## 1T-TiSe2, atomically thin sheet, 1 ML
PBE+D2 results
formation energy: -1.06 eV per atom

## LuYIr6B3C (P-6m2)
SCAN results
remark: doubtful: it includes the strain energy of another functional's geometry
formation energy: -0.56 eV per atom

## δ-AuSn
PET-OMAD-S (machine-learned potential) results
formation energy: -0.20 eV per atom
measured: formation enthalpy = -30.5 kJ/mol (at 273 K, by metal solution calorimetry)

## ordered Ta0.5Nb0.5N (Pmm2, no. 25)
PBE results
remark: doubtful: it includes the strain energy of another functional's geometry
formation energy: -1.15 eV per atom

## BaSc2HfO6 (Pmc21, no. 26)
MACE-MPA-0 (machine-learned potential) results
formation energy: -3.43 eV per atom

## ordered PtSe1.5Te0.5 (P3m1, no. 156), atomically thin sheet, 1 ML
SevenNet-0 (machine-learned potential) results
remark: doubtful: it includes the strain energy of another functional's geometry
formation energy: -0.39 eV per atom

## SnGeSi4O12 (C2, no. 5)
PBE+D3 results
formation energy: -2.28 eV per atom

## ordered Mg0.25Zn0.75I2 (P-3m1, no. 164)
rev-vdW-DF2 results
formation energy: -0.93 eV per atom